Calculated properties

Compound & Space group & System & experiment & Theory & Remark & Result \\
\hline
LaBiAl$_{2}$O$_{6}$ & R3 & - & - & PBE+D3 & - & conduction-band effective mass 0.34 mₑ \\
ordered PbSe$_{0.5}$Te$_{0.5}$ & P4mm & - & PbSe0.5Te0.5 (alloy, Fm-3m): band gap = 0.3 eV (300 K, optical gap) & HSE06@PBE & - & calculated E$_{g}$ 0.7 eV \\
Hf2Pt2SeS7 & - & sheet & - & PW91 & doubtful: it includes the strain energy of another functional's geometry & enthalpy of mixing from the two-dimensional end members HfPtSe$_{4}$ and HfPtS$_{4}$ of the same structure type -12.36 meV per atom \\
TiMnSi2 & Pmn21 & - & - & GGA-PBEsol & - & cell volume per atom 13 Å³/atom \\